First-principles data

Ag2CuSn [P3m1], at 8 GPa by DFT (PBE) -> density of states within about 0.4 eV of the Fermi level 0.330 states/eV per atom
SnTaSr2O6 [Fm-3m] by DFT (PBE) -> volume 14.7 Å³/atom
Sn2LaNaO6 [Fm-3m] by r2SCAN meta-GGA -> volume 13.1 Å³/atom
LuYSe2F2 [R-3m] by r2SCAN+D3(BJ) -> computed smallest direct gap 3.135 eV
HfSiCSn [P3m1] by rev-vdW-DF2 -> density of states within about 0.4 eV of the Fermi level 0.443 states/eV per atom
Pb6S5Se [P-3m1] by DFT (PBEsol) -> computed smallest direct gap 0.189 eV
TiSi2O6 [C2] by GLLB-SC (remark: doubtful) -> mean electron effective mass 7.96 m_e
Rh2CuO4 [Fd-3m], +1% biaxial strain in the (001) plane by MACE-MPA-0 (machine-learned potential) -> volume 11.5 Å³/atom; vs expt.: unstrained Rh2CuO4 (I41/amd): volume = 10.76 Å³/atom (295 K, diffraction)
Mo7Fe [Im-3m] by DFT (PBE) -> density of states within about 0.2 eV of the Fermi level 0.686 states/eV per atom, spin polarisation near the Fermi level 13.88 %, largest spin moment on one atom 2.142 μB
WTiO5 [Pm], -1% biaxial strain in the (001) plane by r2SCAN+rVV10 -> computed smallest direct gap 1.986 eV
SnGeSi2O8 [Imm2], at 5 GPa by DFT (PBE) -> mean electron effective mass 0.32 m_e
TaWS3Se, sheet, +2% uniaxial strain in its plane, at right angles to a shortest lattice vector, other dimensions held by r2SCAN+rVV10 -> density of states within about 0.2 eV of the Fermi level 0.425 states/eV per atom